the orthorhombic Zn₂SiO₄(010) surface (Pbam) (4.7 Å film) was studied in r²SCAN, where its conduction band minimum below the vacuum level equals 3.08 eV. monoclinic ordered In₀.₅Al₀.₅GaO₃ (Cm) was studied in PBEsol, where its m_e* equals 0.25 m_e. An As substitutional on Ge in monoclinic ordered TiTaSi₁.₅Ge₀.₅ (Pm) (1 in 4) was studied in r²SCAN, where its ΔE_sub equals -0.18 eV. the monoclinic BiSb₃Se₂Te₄(010) surface (Cm) (6.3 Å film) was studied in PBEsol, where its ⟨d_NN⟩ equals 2.772 Å, its film thickness (nucleus to nucleus) equals 4.762 Å and its minimum atomic pair distance r_min equals 2.581 Å. Within GLLB-SC, trigonal Cd₂PI (P3m1) (remark: doubtful) is found to have a hole conductivity effective mass (directional harmonic mean) of 0.199 m_e. A neutral vacant C site in rhombohedral zirconium tungsten carbide ZrWC₂ (R3̄m) (28-atom cell, from the pure elements) was studied in PBEsol, where its ΔE_f equals 0.27 eV. A sheet of rhombohedral BiSbSe₃ (R3m) (2 layers) was studied in r2SCAN+D3(BJ) (remark: doubtful), where its conduction band minimum below the vacuum level equals 4.90 eV. Within r²SCAN, the rock-salt SnSe(110) surface (10.5 Å film) (remark: doubtful) is found to have a WF of 4.18 eV. Experiment gives SnSe (Pnma) a work function of 3.9 eV. Br substituting for S (site 4 of 4) in 6R-TaS2 (R3m) (1 in 16) was studied in r2SCAN+rVV10, where its cell length a equals 3.349 Å, its cell parameter along the c axis equals 36.58 Å, its average nearest-neighbor distance at the 3-coordinate dopant site equals 2.699 Å and its volume change per atom equals 1.991 %. Within LDA, orthorhombic HgB₂CSi (Pmn2₁) is found to have a volume of 13.1 A^3/atom. A Se substitutional on P (4-fold site) in rhombohedral InBP₂ (R3m) (1 in 14) was studied in PET-MAD-S 1.6 (machine-learned potential), where its ΔE_sub equals -0.07 eV. the orthorhombic hafnium tungsten oxide HfWO₄(010) surface (Cmmm) (10.4 Å film) was studied in PBE (remark: doubtful: it includes the strain energy of another functional's geometry), where its E_surf equals 0.95 J/m^2. Within SevenNet-l3i5 (machine-learned potential), hexagonal ordered Mg₀.₅Zn₀.₅Se (P6₃mc) is found to have a lowest optical-branch frequency at the BZ center (negative for an imaginary mode) of 34.93 1/cm. the tetragonal ordered PbS₀.₅Se₀.₅(100) surface (P4/nmm) (4.3 Å film) was studied in HSE06, where its conduction band minimum below the vacuum level equals 3.00 eV. A S substitutional on Se in tetragonal Hg₃SeTe₂ (I4̄m2) (1 in 5) was studied in PBE0, where its theoretical maximum bandgap in the neighbourhood of the Fermi energy equals 0.986 eV and its theoretical energy separation between the highest filled and lowest empty states equals 0.986 eV. the orthorhombic TiNb₂CN₂(010) surface (Imm2) (8.7 Å film) was studied in PET-MAD-S 1.6 (machine-learned potential), where its E_surf equals 1.35 J/m^2. Within PBEsol, a neutral As-on-Sb antisite defect in trigonal In₂AlAs₂Sb (P3m1) (24-atom cell) is found to have a mean radial displacement of the defect's first coordination shell (positive outward) of -0.127 Å and a max. displacement of host atoms of 0.155 Å. Within PBEsol, a neutral Mo-on-W antisite defect (next to 8 W) in tetragonal ordered W₀.₆Mo₀.₄ (I4/mmm) (25-atom cell) (remark: doubtful) is found to have a DOS within ~0.4 eV of E_F of 0.533 states/eV per atom. the orthorhombic scandium aluminum indium nitride Sc₄AlInN₆(010) surface (Cmmm) (20.2 Å film) was studied in PBE, where its ⟨d_NN⟩ equals 2.156 Å, its film thickness (nucleus to nucleus) equals 18.22 Å and its minimum atomic pair distance r_min equals 2.002 Å. Within r²SCAN, the orthorhombic ordered In₀.₆Al₀.₄As₀.₄Sb₀.₆(100) surface (Imm2) (4.4 Å film) is found to have a valence band maximum below the vacuum level of 5.03 eV. Au3Y3Se4S2 (R3) was studied in PET-OMat-S (machine-learned potential), where its arithmetic mean of the Voigt and Reuss shear moduli equals 12.79 GPa, its modulus of elasticity (Hill average) equals 34.52 GPa, its highest zone-center phonon frequency of the computed cell equals 277.2 1/cm, its excess enthalpy over a mechanical mixture of P3m1 AuYS₂ and P3m1 AuYSe₂ equals -32.55 meV/atom, its Voigt-Reuss-Hill Poisson ratio ν_VRH equals 0.349 and its polycrystalline longitudinal sound velocity equals 2.934 km s⁻¹. Within PBE, hexagonal iron platinum antimonide FePtSb (P6̄2m) is found to have an E_form of 0.12 eV/atom. the tetragonal tantalum silicide TaSi₂(001) surface (I4/mmm) (16.3 Å film) was studied in RPBE, where its WF equals 4.09 eV. In the lab, TaSi2 (P6222) shows a work function of 4.71 eV (298 K). A neutral vacant Sn site in stannite-type Cu₂FeSnSe₄ (32-atom cell) was studied in PBEsol, where its DOS within ~0.4 eV of E_F equals 0.550 states/eV per atom, its spin polarization ratio near the Fermi energy equals -17.67 % and its largest local spin magnetic moment μ_spin equals 2.955 Bohr magnetons. monoclinic copper manganese nickel arsenide Cu₂MnNiAs₂ (P2₁/m) was studied in LDA (remark: doubtful: it includes the strain energy of another functional's geometry), where its E_form equals 0.07 eV/atom. Within PBE+D3(BJ), a sheet of TiSnS2Se2 (Cm) (2 layers) is found to have a ⟨d_NN⟩ of 2.505 Å, a thickness t measured between outermost atomic centres of 8.936 Å and an average interlayer spacing of 5.912 Å. A neutral Te vacancy (next to 1 Mg and 3 Zn) in MgCd2Zn2Te5 (Cm) (30-atom cell) was studied in PBEsol, where its mean radial displacement of the defect's first coordination shell (positive outward) equals -0.302 Å and its max. displacement of host atoms equals 0.965 Å. the orthorhombic intermetallic AuCuSn₈(010) surface (C222) (11.6 Å film) was studied in MACE-MPA-0 (machine-learned potential), where its E_surf equals 0.32 J/m^2. Within HSE06, the monoclinic Sn₂SiGe₃(010) surface (Cm) (8.4 Å film, hydrogen-capped) is found to have a theoretical E_g^dir of 1.849 eV. Within PBEsol, a Sn substitutional on Sb in cubic titanium antimonide Ti₄Sb₃ (I4̄3d) (1 in 12) is found to have a DOS within ~0.4 eV of E_F of 0.891 states/eV per atom. Within LDA, the rock-salt LiCl(110) surface (16.1 Å film) is found to have a theoretical E_g^dir of 5.045 eV. As measured, bulk LiCl (Fm-3m) has a band gap of 9.4 eV. Within PBEsol, a Na substitutional on Hf in orthorhombic hafnium titanium nitride HfTiN (Cmmm) (1 in 8) is found to have a cell length a of 6.905 Å, a unit-cell parameter b of 7.560 Å, a cell parameter along the c axis of 3.121 Å, an average nearest-neighbor distance at the 3-coordinate dopant site of 2.297 Å and a volume change per atom of 0.456 %.